Calculated properties

mBEEF run on MoWSnS₆ [Cm, #8], freestanding sheet, number of layers: 1 finished: calculated lowest direct bandgap = 0.726 eV
HISS run on Na₂KSb (110) surface [Fm3̄m, #225], slab thickness = 8.2 Å finished: calculated lowest direct bandgap = 0.869 eV [expt.: bulk Na2KSb (Fm-3m): band gap 1.0 eV]
HSE06+D3 run on TeSe₂ [R3̄m, #166], freestanding sheet, 2-layer finished: calculated lowest direct bandgap = 1.179 eV
HISS+SOC run on Zn₂Cd₂MgS₅ (100) surface [Imm2, #44], slab thickness = 7.9 Å finished: calculated lowest direct bandgap = 3.483 eV
rev-vdW-DF2 run on LuBiO4 [P2/c] finished: calculated lowest direct bandgap = 0.725 eV
DFT-PBEsol run on magnesium zirconate (101̄1) surface [R3̄, #148], slab thickness = 8.8 Å finished: calculated lowest direct bandgap = 3.971 eV
DFT (r2SCAN) run on cubic boron arsenide (110) surface, slab thickness = 16.9 Å finished: calculated lowest direct bandgap = 1.800 eV [expt.: bulk BAs (zinc blende, F-43m): smallest direct gap 4.12 eV (300 K, spectroscopic ellipsometry)]
r2SCAN+rVV10+SOC run on Zn₄MgS₄Te (112̄0) surface [R3m, #160], slab thickness = 3.9 Å finished: calculated lowest direct bandgap = 3.272 eV
hybrid DFT (HSE06) run on SrCeN2 [R-3m] finished: calculated lowest direct bandgap = 2.124 eV
sX-LDA run on InCsBr₂ (001) surface [C2/c, #15], slab thickness = 16.7 Å finished: calculated lowest direct bandgap = 2.526 eV
HSE06+D3 run on W₂S₂SeTe [Cm, #8], freestanding sheet, number of layers: 1 finished: calculated lowest direct bandgap = 2.042 eV
hybrid DFT (HSE06) run on AuBa₂N (112̄0) surface [R3m, #160], slab thickness = 7.9 Å finished: calculated lowest direct bandgap = 1.389 eV
DFT (r2SCAN) run on Pb₃SSe₂ [P3̄m1, #164] finished: calculated lowest direct bandgap = 0.678 eV
r2SCAN+D3(BJ)+SOC run on Bi₂Sb₂S₃Te₃ [Pm, #6], freestanding sheet, 2-layer finished: calculated lowest direct bandgap = 0.247 eV
sX-LDA run on CdSr₂O₃ (101̄0) surface [P3̄m1, #164], slab thickness = 15.4 Å (remark: doubtful: the cells may differ in a second way, such as a distortion that only some of them made, so their differences needn't come from the stated change) finished: calculated lowest direct bandgap = 2.243 eV
rSCAN run on BiSbSeTe₂ [R3m, #160] finished: calculated lowest direct bandgap = 0.507 eV